DFT results

| Crystal | Symmetry | System | Functional | Remark | Result | measured |
|---|---|---|---|---|---|---|
| Mo4Se5Te3 | P3m1 | - | PBE+D3(BJ) | - | lattice constant a 3.357 Å; lattice constant c 26.18 Å; density 7.548 g/cm³; mean distance to the nearest neighbour 2.594 Å | - |
| InBa | Pm3̄m | - | PET-OMat-S (machine-learned potential) | - | volume 39.2 Å³ per atom | - |
| Pd₃PtGe₂Si₂ | Pm | under +1.12% shear between [100] and [010] | PBEsol | - | mean distance to the nearest neighbour 2.449 Å; shortest distance from Ge to its first shell of neighbours 2.471 Å; longest distance from Ge to its first shell of neighbours 2.903 Å | - |
| NiPt₂PdSi₄ | Pm | external pressure of 2 GPa | r2SCAN | - | lattice constant a 5.439 Å; lattice constant b 3.501 Å; lattice constant c 5.924 Å; density 9.828 g/cm³; mean distance to the nearest neighbour 2.368 Å; shortest distance from Pt to its first shell of neighbours 2.399 Å | - |
| Ge₂Si₅C | Pmm2 | under +5.4% shear between [010] and [001] | r2SCAN | - | density of states within about 0.2 eV of the Fermi level 0.038 states/eV per atom | - |
| NbAgS₃ | R3c | +2.4% strain applied along the [11̄00] axis | PBEsol | - | lattice constant a 6.435 Å; lattice constant c 16.79 Å; density 5.008 g/cm³; mean distance to the nearest neighbour 2.360 Å; shortest distance from Nb to its first shell of neighbours 2.321 Å; longest distance from Nb to its first shell of neighbours 2.631 Å | - |
| GaB₂N₂P | P3m1 | - | HSE06@PBE | - | computed smallest direct gap 2.263 eV | - |
| CuScOTe | Pmm2 | - | r2SCAN | - | volume 18.4 Å³ per atom | - |
| Cd3ZnSe2Te2 | P3m1 | - | SevenNet-l3i5+D3(BJ) (machine-learned potential) | - | bulk modulus 46 GPa | - |
| CoSbO₄ | I4̄m2 | (100) plane strained biaxially by +1.6% | r2SCAN+rVV10 | - | density of states within about 0.2 eV of the Fermi level 0.203 states/eV per atom; spin polarisation near the Fermi level 32.35 % | - |
| ordered In₀.₅Ga₀.₅N | P4̄m2 | - | GFN1-xTB (tight binding) | - | energy relative to the R3m order -28.26 meV/atom | - |
| ScTaO₄ (scandium tantalate) | P4̄m2 | - | LDA | - | volume 10.1 Å³ per atom | - |
| α-cristobalite germanium dioxide | - | - | r2SCAN+SOC | - | bulk modulus 21 GPa | GeO2 (tetragonal, P42/mnm): bulk modulus 259 GPa |
| tetragonal bismuth oxychloride | - | +1.5% strain applied along the [110] axis | HSE06@PBE | - | computed smallest direct gap 3.966 eV | unstrained BiOCl (P4/nmm): smallest direct gap 3.5 eV (298 K, optical absorption) |
| Fe (iron) | I4/mmm | (001) plane strained biaxially by +1.6% | LDA | - | net magnetic moment 0.00 μB per atom | Fe (bct, I4/mmm): saturation moment per atom 2.2 μB (40 K, 0.8 nm film on MgO(001), Au capped, polarised neutron reflection) |
| ScAgS2 | R3m | +1.5% shear strain between [0001] and [11-20] | PBEsol | - | energy relative to the unstrained cell 0.146 meV/atom; shear stress 0.220 GPa | - |
| Ga₃Hg₃Se₂STe₃ | - | nanosheet, at the lattice parameters of In₃Ga₃Se₂STe₃ | PBE | - | density of states within about 0.2 eV of the Fermi level 0.782 states/eV per atom | - |
| Bi₂SnHg | R3m | - | PBE | - | lattice constant a 4.888 Å; lattice constant c 23.26 Å; density 7.631 g/cm³; mean distance to the nearest neighbour 2.939 Å | - |
| Zn₂CdO₃ | P6₃mc | +0.8% strain applied along the [0001] axis | PET-OMAD-S (machine-learned potential) | - | volume 13.1 Å³ per atom | - |
| GaAlIn₂P₃As | Cm | - | r2SCAN | - | lattice constant a 13.41 Å; lattice constant b 4.038 Å; lattice constant c 7.049 Å; density 4.366 g/cm³; mean distance to the nearest neighbour 2.431 Å; β of the conventional cell 99.94 ° | - |
| B₆N₅As | R32 | - | LDA | - | mean electron effective mass 0.67 electron masses | - |
| Sn₈AuPt | C222 | - | r2SCAN | doubtful | density of states within about 0.2 eV of the Fermi level 0.399 states/eV per atom | - |
| MgCdHfGeO6 | R3 | - | r2SCAN | - | density 7.289 g/cm³; mean distance to the nearest neighbour 1.966 Å; lattice constant a 5.232 Å; lattice constant c 13.95 Å; mean distance from the Hf site to its 6 nearest neighbours 2.084 Å | - |
| Sn₂FeMgH₆ | Amm2 | - | PBEsol | doubtful: it includes the strain energy of another functional's geometry | formation energy 0.24 eV per atom | - |
| Co₂Fe₃ | Fmmm | (001) plane strained biaxially by +1.5% | PBEsol | - | longest distance from Co to its first shell of neighbours 2.450 Å; strain normal to the (001) plane -1.093 % | - |
| ordered Hf₀.₂₅Zr₀.₇₅O₂ | Pmm2 | under biaxial strain of +2.4% in the (100) plane, other dimensions fixed | PBE | - | mean electron effective mass 0.86 electron masses | - |
| MnZnCa₃O₆ | R3̄c | - | PBE+U | - | largest spin moment on one atom 3.030 μB | ordered moment 2.36 μB (for Mn, at 5 K, by neutron diffraction, on a powder) |
| VNbC2 | P4/mmm | - | PBEsol | - | elastic Debye temperature 852.6 K | - |
| Fe₃Li₂SbO₈ | Cc | - | PBE+U | - | lattice constant a 6.001 Å; lattice constant b 10.38 Å; lattice constant c 9.731 Å; β of the conventional cell 90.00 ° | - |
| TlScCs₂Cl₆ | Fm3̄m | - | HSE06 | - | computed smallest direct gap 4.546 eV | - |
| InNiKF₆ | Imma | - | PBE+U | - | largest spin moment on one atom 1.840 μB | - |
| La3BiAl2O9 | P4/mmm | - | PBEsol | - | volume 12.8 Å³ per atom | - |